DFT results

We ran r2SCAN+SOC on the (110) surface of MoIr3Al2 in P4/mmm (12.2 Å film) and found that its electronic DOS in a window of about ±0.2 eV centered on the Fermi energy is 0.478 states/eV per atom.

We ran hybrid DFT (HSE06) on a (001) thin film of CeSbTe (thickness ≈ 9 Å, Se substituted for the outermost Te) and found that its largest single-site spin moment (m$_{max}$) is 0.998 μ_B.

When Ni substituting for Pd (next to 12 Cu) in Pd3Cu7 in P-1 (1 in 9) is calculated with HISS, the electronic DOS in a window of about ±0.4 eV centered on the Fermi energy is 0.207 states/eV per atom.

When a monoclinic Ag$_2$PdF$_4$(010) slab in P2$_1$/c (8.7 Å thick) is calculated with DFT-LDA (remark: doubtful: it includes the strain energy of another functional's geometry), the γ$_{surf}$ is 0.66 J m-2.

We ran r2SCAN+D3(BJ) on monoclinic ZrSiS$_4$ in P2/m and found that its shear modulus (VRH average) is 24.51 GPa, its Young's modulus (Voigt–Reuss–Hill average) is 60.81 GPa, its mixing enthalpy with respect to P$\bar{3}$m1 SiS$_2$ and P$\bar{3}$m1 ZrS$_2$ is 143.9 meV atom⁻¹ and its Poisson's ratio (Hill) is 0.241.

When a (100) film of V2MnPd8 (about 13 Å thick (on the ordered crystal's own axes)) is calculated with HSE12s, the electronic DOS in a window of about ±0.2 eV centered on the Fermi energy is 0.256 states/eV per atom, the spin polarization near E$_F$ is 3.94 % and the largest single-site spin moment (m$_{max}$) is 4.584 μ_B.

We ran N12 on tetragonal SrMo$_2$Si$_2$C in P4/mmm and found that its electronic DOS in a window of about ±0.4 eV centered on the Fermi energy is 0.492 states/eV per atom.

When Mg-site Co in ilmenite-type magnesium metagermanate (12.5% Co doping) is calculated with revM06, the computed width of the largest electronic gap close to E$_F$ is 7.330 eV, the computed HOMO-LUMO gap is 7.330 eV, the total spin moment m$_s$ of the cell is 3 μ_B and the largest single-site spin moment (m$_{max}$) is 2.765 μ_B. In the lab, undoped MgGeO3 (Pbca) shows an optical gap of 5.68 eV (polycrystal, 295 K, diffuse reflectance).